[GGA-PBEsol] MnB₂ [P6/mmm], on the lattice of TiB2 (remark: without LO-TO splitting): maximum zone-center phonon frequency (no LO-TO splitting) = 735 cm⁻¹
[r²SCAN+D3(BJ)] CdI2-type MgI₂, +1.6% biaxial strain in the (0001) plane (remark: without LO-TO splitting): maximum zone-center phonon frequency (no LO-TO splitting) = 254 cm⁻¹
[PET-OMat-S (machine-learned potential)] Ru₂CoAl₃ [Pmmm] (remark: without LO-TO splitting): maximum zone-center phonon frequency (no LO-TO splitting) = 378 cm⁻¹
[GFN1-xTB (tight binding)] 2H-SiGe, +2.4% biaxial strain in the (10-10) plane, other dimensions held (remark: without LO-TO splitting): maximum zone-center phonon frequency (no LO-TO splitting) = 310 cm⁻¹; vs experiment: Si0.5Ge0.5 (diamond-type random alloy, Fd-3m): highest zone-centre phonon = 490 cm⁻¹ (film, 300 K, Raman scattering)
[PET-MAD-S 1.6 (machine-learned potential)] AgCuPdSb [F-43m], on the lattice of AgCuPdAl (remark: without LO-TO splitting): maximum zone-center phonon frequency (no LO-TO splitting) = 204 cm⁻¹
[PET-MAD-S 1.6 (machine-learned potential)] ZnGeCS [Pmm2] (remark: without LO-TO splitting): maximum zone-center phonon frequency (no LO-TO splitting) = 713 cm⁻¹
[PET-OMat-S (machine-learned potential)] Mg₂ZnSTe₂ [P3m1] (remark: without LO-TO splitting): maximum zone-center phonon frequency (no LO-TO splitting) = 355 cm⁻¹
[GGA-PBEsol] Sn₂Si₃ [Cm], +2% biaxial strain in the (001) plane (remark: without LO-TO splitting): maximum zone-center phonon frequency (no LO-TO splitting) = 452 cm⁻¹
[PET-OMat-S (machine-learned potential)] In₄AlP₃Sb₂ [R3m] (remark: without LO-TO splitting): maximum zone-center phonon frequency (no LO-TO splitting) = 321 cm⁻¹
[MACE-MPA-0 (machine-learned potential)] Zr4O7Te [Pmm2] (remark: doubtful: it relaxed to a cell whose proportions differ from the given one's by over 8%; without LO-TO splitting): maximum zone-center phonon frequency (no LO-TO splitting) = 620 cm⁻¹
[GGA-PBEsol] NiAl2 [I4/mmm], +0.5% biaxial strain in the (001) plane (remark: without LO-TO splitting): maximum zone-center phonon frequency (no LO-TO splitting) = 454 cm⁻¹
[GGA-PBE] moissanite-6H (SiC), +1% biaxial strain in the (0001) plane (remark: without LO-TO splitting): maximum zone-center phonon frequency (no LO-TO splitting) = 910 cm⁻¹; vs experiment: unstrained SiC (3-layer polytype, F-43m): highest zone-centre phonon = 795 cm⁻¹ (Raman)